First-principles data

BiSbSeTe2 [Cm]; PET-OMAD-S (machine-learned potential); V/N 30.8 A^3/atom
zinc oxide(10$\bar{1}$0) surface, 14.2 Å thick layer; PBE0@PBE; conduction band minimum below the vacuum level 4.63 eV; vs expt.: electron affinity = 4.6 eV ((10-10) face)
In4GaSb5 [I-4m2], (100) surface, 4.6 Å film; GGA-PBE; γ$_{surf}$ 0.31 J/m²
dipotassium oxide [P$\bar{3}$, #147], N$_{\mathrm{O}}$ center (6-fold site), 1 out of 9; MACE-MPA-0+D3(BJ) (machine-learned potential); substitution energy E$_{sub}$ 5.13 eV
Ta2NbSi6 [C222], neutral Ta-on-Nb antisite, 36-atom cell, from the pure elements; RPBE (remark: doubtful: it includes the strain energy of another functional's geometry); E$_f$ 0.27 eV
SrMgSeTe [R3m]; vdW-DF-cx; theoretical band gap E$_g$ 1.80 eV
Li$_9$Al$_4$(1 0 0) surface [P$\bar{1}$, #2], 13.0 Å thick layer; DFT-LDA (remark: doubtful: it includes the strain energy of another functional's geometry); γ$_{surf}$ 1.14 J/m²
NaLiSe [F$\bar{4}$3m, #216]; GGA-PBE; V/N 22.8 A^3/atom
ordered AlAs$_{0.25}$P$_{0.75}$ [P$\bar{4}$3m, #215]; PET-MAD-S 1.6+D3(BJ) (machine-learned potential); bulk modulus B$_0$ 79 GPa
ScIn$_2$GaO$_6$ [R3, #146], Mo$_{\mathrm{In}}$ center (site 2 of 2), 1 out of 8; GGA-PBE; cell spin magnetic moment 2.929 μ_B
CaMgAsBr [Pmm2, #25], V$_{\mathrm{Mg}}^{0}$ center, 32-atom simulation cell; GGA-PBE; average outward relaxation of the first-neighbor shell around the defect 0.371 Å; largest atomic shift in the host crystal 0.374 Å
CuPt-ordered In$_{0.5}$Al$_{0.5}$P(11$\bar{2}$0) surface, 8.0 Å thick layer; GGA-PBE; conduction band minimum below the vacuum level 4.08 eV
ScVSi2S2 [P4mm], Cr substituting for V, 1 in 4; LAK (remark: doubtful: it includes the strain energy of another functional's geometry); substitution energy E$_{sub}$ 0.72 eV
Y2Sc2InN5 [I4/mmm], C substituting for N (next to 1 In, 4 Sc and 1 Y), 10% C; GGA-PBEsol (remark: doubtful: the moment doesn't fit the electron count, so bands are partly filled on this k-mesh); cell spin magnetic moment 0.664 μ_B; largest local spin magnetic moment μ$_{spin}$ 0.139 μ_B
In$_3$Sn [I4/mmm, #139]; r²SCAN (remark: doubtful: it includes the strain energy of another functional's geometry); mixing energy relative to In and Sn in the I4/mmm structure 6.361 meV per atom
ZnTe [F-43m], (110) surface, 15.3 Å film; GGA-PBE; ionization potential (IP) 5.17 eV; vs expt.: ionisation energy = 5.76 eV ((110) face)
BiSb$_3$Se$_2$S$_2$Te$_2$, 2D slab; GGA-PBE; mixing energy relative to isostructural BiSb$_3$Se$_4$Te$_2$ and BiSb$_3$S$_4$Te$_2$ sheets 4.901 meV per atom
Sc$_6$AlInN$_8$ [Pm, #6]; GGA-PBE; theoretical band gap E$_g$ 0.60 eV
rock-salt cesium iodide; GGA-PBE; theoretical band gap E$_g$ 4.04 eV; vs expt.: CsI (phase not stated): band gap = 6.2 eV (Tl-activated, approximate)
orthorhombic zinc silicon nitride(1 0 0) surface [Pna2$_1$, #33], 13.1 Å thick layer; GGA-PBE; theoretical minimum direct band gap 2.121 eV
In$_3$P$_2$As [P3m1, #156]; PET-OMat-S (machine-learned potential); V/N 27.5 A^3/atom
ZrTiSi2 [Pmc21], neutral Ti vacancy, 32-atom cell, from the pure elements; PET-MAD-S 1.6 (machine-learned potential); E$_f$ 3.22 eV
ordered CuI$_{0.75}$Br$_{0.25}$ [P$\bar{4}$3m, #215]; PET-MAD-S 1.6 (machine-learned potential); polycrystalline transverse sound velocity 1.586 km s⁻¹; Debye characteristic temperature from elastic data 179.3 K
yttrium niobate(1 0 0) surface [P2$_1$, #4], 10.4 Å thick layer; GGA-PBE; theoretical band gap E$_g$ 2.85 eV; vs expt.: bulk YNbO4 (monoclinic fergusonite, C2/c): band gap = 4.55 eV (powder, UV-vis diffuse reflectance)
Ga$_2$AlPAs$_2$ [Imm2, #44]; HSE06@PBE; theoretical minimum direct band gap 1.740 eV
Sn$_3$SiGe$_2$ [Imm2, #44]; optB86b-vdW; mean density of states in a window of roughly ±0.4 eV centred on E$_F$ 0.123 states/eV per atom
In2S3 [R-3c], (10-11) surface, 5.5 Å film; HSE06@PBE; conduction band minimum below the vacuum level 4.54 eV
Ca$_2$Pt$_3$O$_8$ [R$\bar{3}$m, #166]; GGA-PBE; hole conductivity effective mass (directional harmonic mean) 3.080 m_e
2H-WSSe, 2D slab, layer number N = 1; DFT-LDA (remark: doubtful); ionization potential (IP) 5.31 eV
gallium selenide, 2D slab; r2SCAN+D4; average in-plane Young's modulus of the sheet 78.84 N/m
molybdenum diboride [P6$_3$/mmc, #194]; RPBE; mean density of states in a window of roughly ±0.4 eV centred on E$_F$ 0.293 states/eV per atom
tetragonal zirconium dioxide(1 0 0) surface, 9.1 Å thick layer; DFT-LDA; ionization potential (IP) 5.56 eV